First-principles data

Formula  Space group  System  experiment  Theory  Remark  Result
LaBr2Cl  Pm, No. 6  -  -  r2SCAN+D3(BJ)-ATM  -  volume per atom 29.5 Å³/atom
In3PAsSb  Imm2, No. 44  -  -  r²SCAN  -  lattice parameter a 4.381 Å; b-axis lattice constant 4.381 Å; c-axis length 18.53 Å; ρ_calc 5.342 g cm⁻³; average nearest-neighbor distance 2.651 Å; shortest interatomic distance 2.602 Å
InTaPI  P3m1, No. 156  isolated sheet, 2-layer  -  rev-vdW-DF2  doubtful  vacuum work function 3.49 eV
Sn3TiS4Te3Se  Cm, No. 8  -  -  PET-OMAD-S (machine-learned potential)  -  K0 32 GPa
Cs3BrI2(110) surface  P4/mmm, No. 123  9.4 Å slab  -  RPBE  -  electron affinity χ 1.25 eV
TiO2  P3121  P substituting for O, 1 in 18  -  PBE0  -  calculated electronic gap between occupied and empty levels 2.616 eV; total spin magnetic moment of the cell 1 μ_B; maximum site-projected spin moment 0.411 μ_B
Cu2Ag2LiCl5  Cm, No. 8  -  -  PBEsol  doubtful  orientationally averaged effective hole mass (harmonic average) 2.464 m_0
CuTe(110) surface  Fm-3m, No. 225  5.7 Å slab  -  PBEsol  -  calculated Eg 0.00 eV
Ga2Th  P6/mmm, No. 191  at a (0001) biaxial strain of -0.75%  -  PBEsol  doubtful  electronic density of states near the Fermi level (within about 0.4 eV) 0.300 states/eV per atom
NbVSe4(100) surface  Cmmm, No. 65  4.3 Å slab  -  PBEsol  -  vacuum work function 5.10 eV
MoN  P63/mmc, No. 194  point defect O(N), x_O = 6.25%  -  PBE  -  electronic density of states near the Fermi level (within about 0.4 eV) 0.479 states/eV per atom
ordered Si0.5Sn0.5(0001) surface  P63/mmc, No. 194  slab thickness 6.9 Å, H-passivated  -  PBEsol  -  electron affinity χ 3.97 eV
Ta2O5(010) surface  Pmmn, No. 59  19.7 Å slab  -  PET-MAD-S 1.6 (machine-learned potential)  -  specific surface energy 0.79 J/m²
CuLuS2  P3m1, No. 156  -  CuLuS2 (Pnma): volume = 20.06 Å³/atom (diffraction)  PBEsol  -  volume per atom 18.8 Å³/atom
Al2Zn3Pt3  Pm, No. 6  -  -  PBEsol  -  electronic density of states near the Fermi level (within about 0.4 eV) 0.290 states/eV per atom
Hf3Ge3N8  R3, No. 146  point defect N(i) (q = 0), 28-atom simulation cell, with respect to the elemental phases  -  PBEsol  -  defect formation enthalpy ΔHf 1.50 eV